First-principles data

HSE06 gives PbAl$_2$O$_4$ (space group Ama2) a theoretical band gap of 5.0 eV.
HSE06 predicts that RbIn(SeO$_3$)$_2$ (space group P-3m1) has a theoretical least direct gap of 4.96 eV, a density of 3.70 g/cm³ and an energy above competing phases of 134 meV/atom.
PBEsol, with the gap widened to HSE06's gives NaH (space group Fm-3m) (carriers: holes) an electronic permittivity with the gap widened to HSE06's of 2.9 and a static permittivity with the gap widened to HSE06's of 9.0.
r2SCAN gives Ti$_2$Be$_2$Al (space group Fdd2) a density of 3.49 g/cm³, an energy above competing phases of 116 meV/atom, a cohesive energy of 4.32 eV/atom and a states at Fermi level of 0.54 per eV per atom.
r2SCAN+rVV10, from the optical spectrum predicts that KTh2Sb4Te2 (space group I4/mmm) has a plasma energy of the free electrons of 4.65 eV.
rev-vdW-DF2 gives Lu$_2$(CN$_2$)$_3$ (space group C2/m) a volume of 15 Å³/atom. In experiments on Lu2(CN2)3 (R32), the volume is 15.16 Å³/atom (293 K, diffraction).
r2SCAN+rVV10 predicts that PtCuB (space group R3m) has a theoretical band gap of 0.0 eV.
r2SCAN predicts that InNbO3 (space group Fd-3m) has an energy of formation of -2.3 eV/atom.